First-principles data

L12 CrPt3; r2SCAN+SOC; density of states within about 0.2 eV of the Fermi energy: 1.204 states/eV per atom; highest spin moment of any atom: 3.205 μ_B; maximum on-site orbital magnetic moment (absolute value): 0.151 μ_B [measured: ordered moment 2.88 μB (for Cr, polarized neutron diffraction)]
Ni2PtMn in No. 123; SCAN; density of states within about 0.2 eV of the Fermi energy: 0.496 states/eV per atom; average Fermi velocity: 4.717 10⁵ m/s; spin polarisation near the Fermi level: -10.12 %; highest spin moment of any atom: 3.764 μ_B